Simulation summary

Formula; Space group; Case; experiment; Theory; Remark; Result
CsSn2BS6; No. 1; -; -; HSE06; -; calculated direct gap E_g^dir 3.14 eV
GdCuSb2 (gadolinium copper antimonide); No. 129; -; -; r²SCAN; -; "rigidity modulus 30 GPa; modulus of elasticity 79 GPa"
U2PS; C2/c; -; -; r²SCAN; -; "maximum local magnetic moment 2.27 μB; magnitude of the spin polarisation of the Fermi-level density of states 10 %"
BeMnF4; Cmcm; -; -; r²SCAN; -; formation enthalpy -3.2 eV/atom
B2 AgF; -; -; "AgF (Fm-3m): smallest direct gap = 4.63 eV (single crystal, direct transition at zone centre); AgF (rock salt (B1), Fm-3m): density = 7.076 g/cm³"; HSE06; -; "calculated direct gap E_g^dir 2.33 eV; density ρ 7.68 g cm⁻³; E_hull (compound itself excluded from the hull) 49 meV atom⁻¹"
Cs2PtI4 (cesium platinum iodide); No. 123; -; -; r²SCAN; -; V/N 52 Å3/atom
ordered YSb0.5As0.5; No. 166; -; -; r²SCAN+rVV10; -; net magnetic moment μ 0.0 Bohr magnetons per atom
MoAl3 intermetallic; No. 71; spin polarisation off; -; r²SCAN; -; "density ρ 4.93 g cm⁻³; cohesion energy 4.39 eV/atom; total DOS at the Fermi energy 0.822 per eV per atom"
LuScPt2In intermetallic; No. 136; pair: Lu Sc; -; PET-MAD, in a cluster expansion on structures that the potential relaxed and DFT didn't; -; "antisite concentration at 1000 K from a cluster expansion fitted to a machine-learned potential 50 %; cluster-expansion ordering energy based on a machine-learned interatomic potential -5 meV atom⁻¹"
Sc2Ni6Be11; R-3m; no spin; -; r²SCAN; -; B_0 143 GPa
CsHg4Cl5 (cesium mercury chloride); No. 107; -; -; r²SCAN+rVV10; -; formation enthalpy -1.0 eV/atom
Mn3In2O8 (manganese indium oxide); No. 12; -; -; r²SCAN+U; -; formation enthalpy -1.9 eV/atom
Ba2Ti3Mo2O9 (barium titanium molybdenum oxide); No. 123; spin polarisation off; -; GGA-PBE; -; V/N 13 Å3/atom
Ti2Pd4Ge3; Amm2; -; -; GGA-PBE; -; B_0 148 GPa
Tl3TaTe4; I-43m; -; -; PBE0; -; V/N 37 Å3/atom
BaAu2Se2 (barium gold selenide); No. 141; -; -; r²SCAN+rVV10; -; formation enthalpy -1.0 eV/atom
LiFe3As2; P4mm; -; -; r²SCAN; -; formation enthalpy -0.2 eV/atom
RaVN2F4; No. 119; -; -; r²SCAN+U; -; V/N 16 Å3/atom
Ti2Rh4GaSb (titanium rhodium gallium antimonide); No. 123; -; -; r²SCAN; -; V/N 15 Å3/atom
Na2BiO2Cl; No. 2; -; -; HSE06+D3; -; calculated band gap 3.0 eV
BaCuVS4 (barium copper vanadium sulfide); No. 40; -; -; GGA-PBE; -; V/N 25 Å3/atom
K4MgZnSn2 intermetallic; No. 51; -; -; HSE06, on r²SCAN's cells; -; pressure coefficient of the HSE06 band gap 12.6 meV per GPa
CuReO4; Cc; -; -; r²SCAN; -; net magnetic moment μ 0.0 Bohr magnetons per atom
Mn2FeSbO6; No. 146; -; -; r²SCAN+rVV10; -; V/N 11 Å3/atom
BaAcScHfO6; No. 1; -; -; r²SCAN; -; net magnetic moment μ 0.0 Bohr magnetons per atom
YIrGa2 intermetallic; No. 194; -; -; r²SCAN; -; "density ρ 9.29 g cm⁻³; cohesion energy 5.02 eV/atom; total DOS at the Fermi energy 0.52 per eV per atom"
Bi2ScGaO6 (bismuth scandium gallium oxide); No. 146; -; -; HSE06; -; calculated band gap 4.2 eV
Re3Rh; P63/mmc; -; -; r²SCAN; -; "density ρ 19.09 g cm⁻³; E_hull (compound itself excluded from the hull) -52 meV atom⁻¹; cohesion energy 7.19 eV/atom; total DOS at the Fermi energy 0.85 per eV per atom"
ilmenite-type AgSbO3; -; -; AgSbO3 (Fd-3m): volume = 13.44 Å³/atom (298 K, diffraction); r²SCAN+rVV10; -; V/N 14 Å3/atom
ThAuIn intermetallic; No. 189; -; -; r²SCAN; -; "density ρ 12.23 g cm⁻³; E_hull (compound itself excluded from the hull) 48 meV atom⁻¹; cohesion energy 4.60 eV/atom; total DOS at the Fermi energy 0.42 per eV per atom"
Dy4Os7Sn6; Im-3m; -; -; r²SCAN; "4f moments left out; the magnetic order is undecided"; net magnetic moment μ 0.1 Bohr magnetons per atom
orthorhombic Fe2W3O12; -; -; Fe2W3O12 (tetragonal): density = 7150 kg/m³; r²SCAN+U; -; "density ρ 4.98 g cm⁻³; E_hull (compound itself excluded from the hull) 43 meV atom⁻¹"